Computed values

crystal  symmetry  system  method  remark  result  measured
Fe2ZnAl  I-4m2  (100) surface, 3.6 Å film  r2SCAN+rVV10  -  density of states within about 0.2 eV of the Fermi level 0.600 states/eV per atom; largest spin moment on one atom 2.691 μB  -
MgPbSe2  C2/m  (100) face, 4.0 Å film  HSE12  -  electron affinity 2.3 eV  -
B-V2O5  C2/c  Rh substituting for V, 1 in 8  r²SCAN  -  lattice constant a 12.03 Å; lattice constant b 4.646 Å; lattice constant c 5.281 Å; mean distance from the doped site to its 3 nearest neighbours 1.906 Å; change in volume per atom 0.795 %  -
SnSiTe3  P-31m  sheet, 1 layer  rVV10  -  cleavage energy 0.4 J/m²  -
RuFe2Al3  P4/mmm  (110) face, 4.1 Å film  HISS  doubtful: the cells may be in different spin or electronic states, so their differences needn't come from the stated change  work function 4.6 eV  -
Ti5Sn3  P63/mcm  Rh substituting for Ti (8-fold site), 1 in 20  BLYP  -  density of states within about 0.4 eV of the Fermi level 1.001 states/eV per atom  -
SrPd3CuAg  P6_3/mmc  -  r²SCAN  -  energy of formation -0.4 eV per atom  -
Mg3Y3IrZn2  P-62m  (10-10) face, 6.2 Å film  GGA-PBEsol  -  surface energy 1.2 J/m²  -
tetragonal YOCl  P4/nmm  -  r²SCAN  -  energy of formation -3.5 eV per atom  formation enthalpy = -1020 kJ/mol, or -3.53 eV/atom (powder, 298 K, oxide melt drop solution calorimetry)
AgCd2GaO4  I-42m  (100) face, 7.7 Å film  GGA-PBEsol  -  ionization potential 6.8 eV  -
Co3PdNi2  P-6m2  -  r2SCAN+rVV10  doubtful: it includes the strain energy of another functional's geometry  energy of formation 0.1 eV per atom  -
ScRhAu2  I4/mmm  -  r²SCAN  -  theoretical band gap 0.0 eV  -
EuCd2Sb2  P-3m1  (0001) face, 14.9 Å film  LDA  -  net moment 1.4 μB per atom  -
ScIrBi  F-43m  (110) face, 9.0 Å film  r²SCAN  -  surface energy 1.1 J/m²  -
ordered Hg0.5Zn0.5S0.5Te0.5  P2  -  HSE06+D3(BJ)  doubtful: it includes the strain energy of another functional's geometry  energy of formation -0.4 eV per atom  -
InAlN2  Pm  C substituting for N (site 3 of 8), 1 in 16  MGGAC  -  net spin moment of the cell 0.999 μB; largest spin moment on one atom 0.310 μB  -